[HSE06 hybrid DFT] LiLaTe2 (space group I4_1/amd): calculated electronic band gap = 1.79 eV
[r2SCAN meta-GGA] K3VO4 (space group Pnma): ρ = 2.66 g/cm³, formation energy with respect to competing phases = -148 meV/atom, cohesive energy per atom = 4.70 eV per atom
[DFT (PBEsol)] knock-on displacement of Ge in SiC at a strain of −2%: defect-pair relaxation volume V_rel = 12.1 Å^3
[rev-vdW-DF2] K2HgCl2F2 (space group I4/mmm): net magnetic moment μ = 0.00 μB per atom
[r2SCAN meta-GGA] CaLa2S3F2 (space group I4/mmm), (001) surface plane, another cut (remark: perhaps lowered by a distortion): surface energy per unit area = 0.63 J/m^2
[r2SCAN+rVV10] BaCd2TeO6 (space group R3): mean atomic volume = 13.7 A^3/atom
[DFT (PBE)] V7Pt (space group I4/mmm): mean atomic volume = 13.6 A^3/atom
[r2SCAN+rVV10] TlLaSe2 (space group R-3m): net magnetic moment μ = 0.00 μB per atom
[HSE06+D3] LaBi2O4I (space group P4/mmm): calculated min. direct gap = 2.71 eV, ρ = 8.38 g/cm³, formation energy with respect to competing phases = -79 meV/atom
[r2SCAN meta-GGA] YRh6P4 (space group P-6): mean atomic volume = 14.3 A^3/atom
[r2SCAN meta-GGA] CaZrTeO6 (space group P312): mean atomic volume = 13.7 A^3/atom
[r2SCAN meta-GGA] MgCoSi (space group P4/nmm): ρ = 4.26 g/cm³, formation energy with respect to competing phases = 1 meV/atom, cohesive energy per atom = 4.02 eV per atom, total density of states (TDOS) at E_F = 0.39 per eV per atom
[DFT (PBE)] YRu (space group Pm-3m): E_f = -0.26 eV per atom
[r2SCAN meta-GGA] TbTh2Al6 (space group P6/mmm): mean atomic volume = 23.1 A^3/atom
[r2SCAN+rVV10] ThCoSn (space group P-62m): net magnetic moment μ = 0.00 μB per atom
[r2SCAN+rVV10, against HSE06's band edges] chalcopyrite CuAlS2, point defect P_{S}: donor energy level below the bottom of the conduction band = 3.14 eV
[r2SCAN meta-GGA] Mo2MnB4 (space group Immm): net magnetic moment μ = 0.00 μB per atom
[RPBE] Ti2CuCd (space group P4mm), (001) surface (remark: on the Cu side of (001), nearest to Cu): dissociative adsorption barrier of gas-phase H2 (RPBE) = 0.65 eV, RPBE energy of the H2 dissociation transition state relative to the gas-phase molecule and clean surface = 0.65 eV, RPBE energy of H2 fragments coadsorbed on neighboring sites = -0.38 eV
[HSE06 hybrid DFT] GeSi6C7 (space group Cmc21): calculated min. direct gap = 3.49 eV
[r2SCAN meta-GGA] WMo7N12 (space group P1), (-12-11) surface plane: surface energy per unit area = 2.69 J/m^2
[r2SCAN+U] KVTeO6 (space group P3), point defect v_{O}⁰, O-rich: E_f = 1.60 eV
[r2SCAN+rVV10] Na2PbF6 (space group P-31m): hole effective mass in the heaviest direction = 23.11 m₀, vertical energy spacing from the valence band edge to the next band below = 0.17 eV, smallest vertical gap to the next band up among states near the conduction band edge = 5.00 eV, minimum VB1–VB2 splitting over states near the VBM = 0.00 eV
[r2SCAN meta-GGA] PbHfGeTe4 (space group P21/m): E_f = -0.54 eV per atom
[r2SCAN meta-GGA] Si: silicon with 1 Na added and 3 Si removed, in charge state −1, structure 921bc1: E − E_start = -2.74 eV
[r2SCANh] K2NiF4-type Rb2ZnF4 (space group I4/mmm): calculated min. direct gap = 7.60 eV, ρ = 4.47 g/cm³
[HSE06 hybrid DFT] Cs6S11 (space group Cm): calculated min. direct gap = 2.22 eV
[r2SCAN meta-GGA] GaHf2N3 (space group R-3m): E_f = -1.36 eV per atom
[r2SCAN meta-GGA] Mg3BN3 (space group P4/mmm): mean atomic volume = 10.7 A^3/atom [experimental value: Mg3BN3 (P63/mmc): volume = 12.46 Å³/atom (diffraction)]
[VASP (RPBE)] Pt/Co/Ru(0001) at −2% strain, 200 °C: ε_d = -2.62 eV, energy change of the most favourable swap with the second atomic layer = 0.41 eV, ν_C–O (on-top CO) = 2063 cm^-1, T_des = 132 K
[r2SCAN+rVV10] CdSb2O6 (space group P-31c), (0001) surface plane (remark: may be polar): surface energy per unit area = 2.45 J/m^2
[VASP (HSE06 single points, Freysoldt)] V_O3 (threefold site) adjacent to Ti and Al in HfO2 with Δμ(O) = −0.4 eV (remark: Fermi level 2 eV below the conduction edge): defect formation energy (DFE) = 4.03 eV
[r2SCAN meta-GGA] EuRh2As2 (space group I4/mmm): E_f = -0.92 eV per atom